Calculated properties

Compound & Space group & Method & Average volume per atom [Å³/atom] & expt. \\
\hline
fcc nickel & - & EAM (force field) & 10.9 & volume = 10.94 Å³/atom (293 K, diffraction) \\
Ca5N2S2 & C2/m & SevenNet-0 (machine-learned potential) & 21.1 & - \\